DFT results

Task: estimate the HLE16 result for AuPO4 in I-4, no. 82.
Answer: mean electron effective mass 2.46 electron masses

Task: estimate the PET-OMat-S+D3(BJ) (machine-learned potential) result for HfSnPtSe6 in R3, no. 146 (+1.2% (0001) biaxial strain) (remark: without LO-TO splitting).
Answer: highest zone-center phonon frequency 217 cm⁻¹

Q: What does r2SCAN give for ordered Ga0.5Al0.5N in P3m1, no. 156 (-2.4% (10-10) biaxial strain)?
A: The volume is 10.6 Å³ per atom.

Q: What does PBEsol give for AgLa2Y in I-4m2, no. 119 (cell parameters taken from MgLa2Y)?
A: The mean Fermi velocity is 2.539 10⁵ m/s, the Drude plasma energy (mean over directions) is 3.372 eV, the Drude plasma energy (in the basal plane) is 3.347 eV, the Drude plasma energy (along c) is 3.421 eV, the resistivity times mean free path, ρλ (mean over directions) is 12.31 10⁻¹⁶ Ω m² and the resistivity times mean free path, ρλ (in the basal plane) is 12.49 10⁻¹⁶ Ω m².

Task: estimate the r2SCAN result for NaCl-type BaO.
Answer: lattice constant a 5.544 Å, density 5.977 g/cm³, mean distance to the nearest neighbour 2.772 Å, shortest distance from Ba to its first shell of neighbours 2.772 Å and longest distance from Ba to its first shell of neighbours 2.772 Å
Measurements on it find a = 5.52 Å and a density of 5.992 g/cm³.

Q: What does PBEsol give for Lu2C3N6 in R32 (+0.75% biaxial strain in the (10-10) plane)?
A: The volume is 15.1 Å³ per atom.
When unstrained Lu2C3N6 (R32) is measured, the volume is 15.16 Å³/atom (293 K, diffraction).

Task: estimate the r²SCAN+D4 result for chalcopyrite AgAlSe2 in I-42d, no. 122 (uniaxial strain ε = +1% along [100]).
Answer: calculated smallest direct gap 1.820 eV
Experimentally, unstrained AgAlSe2 (I-42d) has a band gap of 2.55 eV.

Task: estimate the PBEsol result for CsRbThSrS4 in P2/m, no. 10.
Answer: formation energy -1.84 eV per atom

Q: What does PBEsol give for MoAgPt in I4mm, no. 107 (cell parameters taken from MoRhPt)?
A: The resistivity times mean free path, ρλ (along c) is 13.77 10⁻¹⁶ Ω m².

Q: What does PET-OMAD-S (machine-learned potential) give for PdPtAl4 in P4/mmm, no. 123?
A: The volume is 17.1 Å³ per atom.

Task: estimate the rVV10 result for In3TeS2 in C2/m, no. 12 (remark: doubtful: the gap is so narrow that the bands may be inverted).
Answer: mean electron effective mass 0.06 electron masses

Q: What does r2SCAN give for ordered Ta0.25Nb0.75 in P4/nmm, no. 129 (cell parameters taken from TaW3)?
A: The density of states within about 0.2 eV of the Fermi level is 1.293 states/eV per atom.

Task: estimate the PBEsol result for WRuCu2 in I4/mmm, no. 139.
Answer: density of states within about 0.2 eV of the Fermi level 0.563 states/eV per atom, mean Fermi velocity 4.928 10⁵ m/s, shear modulus (Hill average) 76.04 GPa, Young's modulus (Hill average) 207.2 GPa, elastic constant C11 339.4 GPa and elastic constant C12 272.3 GPa

Task: estimate the PBEsol result for K2Li2Cd2Se3S in C2.
Answer: hole mass (harmonic mean over directions) 0.487 m_e, shear modulus (Hill average) 9.24 GPa, Young's modulus (Hill average) 24.69 GPa, Poisson's ratio (Hill average) 0.336 and longitudinal speed of sound in a polycrystal 3.067 km/s

Q: What does HSE06 give for La3Zn2 in Immm, no. 71 (remark: without LO-TO splitting)?
A: The highest zone-center phonon frequency is 130 cm⁻¹.

Q: What does PBEsol give for Ba4CdTe5 in I4/mmm?
A: The elastic constant C13 is 12.96 GPa, the elastic constant C33 is 74.65 GPa, the elastic constant C44 is 9.37 GPa, the Poisson's ratio (Hill average) is 0.288, the longitudinal speed of sound in a polycrystal is 3.144 km/s and the transverse speed of sound in a polycrystal is 1.716 km/s.